Simulation summary

O<sub>8</sub>Ta<sub>3</sub>V [#10], (001) biaxial strain, ε = +1% / PBE / magnetization M: 0.22 μB per atom
BrCsGeI<sub>2</sub> [#69] / HSE06@PBE / calculated band gap: 2.01 eV
Co<sub>2</sub>GaNb<sub>3</sub> [#227] / PBE / cell length a: 11.29 angstrom
Ga<sub>5</sub>InN<sub>6</sub> [#146], (11-20) biaxial strain, ε = -0.8% / GFN1-xTB (tight binding) / elastic strain energy: 1.008 meV/atom / mean biaxial stress (tension positive): -1.501 GPa
Co<sub>3</sub>PtSi<sub>8</sub> [#65], under an applied pressure of 4 GPa / PBE / near-Fermi-level density of states (DOS, window half-width ≈ 0.4 eV): 0.282 states/eV per atom
Ba2ZrSnO6 [Fm-3m] / rev-vdW-DF2 / average electron effective mass: 0.45 m_0
HfZr2N3 [P-3m1] / PET-OMAD-S (machine-learned potential) / atomic volume: 11.6 Å³/atom
Ba<sub>2</sub>O<sub>6</sub>TiZr [#225], -1% [111] uniaxial strain / CHGNet 0.3.0 (machine-learned potential) / atomic volume: 14.1 Å³/atom
AgCdMg<sub>2</sub> [#225] / LDA / near-Fermi-level density of states (DOS, window half-width ≈ 0.2 eV): 0.268 states/eV per atom / mean magnitude of the group velocity on the Fermi surface: 12.75 10⁵ m/s
O<sub>8</sub>Si<sub>2</sub>TaY [#119] / LDA / static relative permittivity: 11.9
ClHOTi [#25] / LDA / magnetization M: 0.05 μB per atom
HfZrS4 [I-4m2] / PBEsol / VRH shear modulus G: 28.07 GPa / Hill-averaged Young's modulus: 72.53 GPa / elastic constant C<sub>11</sub>: 226.6 GPa / elastic constant C<sub>12</sub>: 35.44 GPa / elastic constant C<sub>13</sub>: 23.15 GPa
N<sub>3</sub>Nb<sub>2</sub>Ta<sub>4</sub> [#12] / SCAN / near-Fermi-level density of states (DOS, window half-width ≈ 0.2 eV): 0.359 states/eV per atom
α-O<sub>4</sub>TeV [#14], +1.5% [100] uniaxial strain / PET-OMat-S (machine-learned potential) / atomic volume: 13.4 Å³/atom; vs experiment: unstrained O4TeV (P21/c): volume = 13.41 Å³/atom (diffraction)
hcp silver / PBE / near-Fermi-level density of states (DOS, window half-width ≈ 0.2 eV): 0.288 states/eV per atom
AuCoSn<sub>2</sub> [#156], (0001) biaxial strain, ε = +0.5% / r²SCAN / atomic volume: 19.5 Å³/atom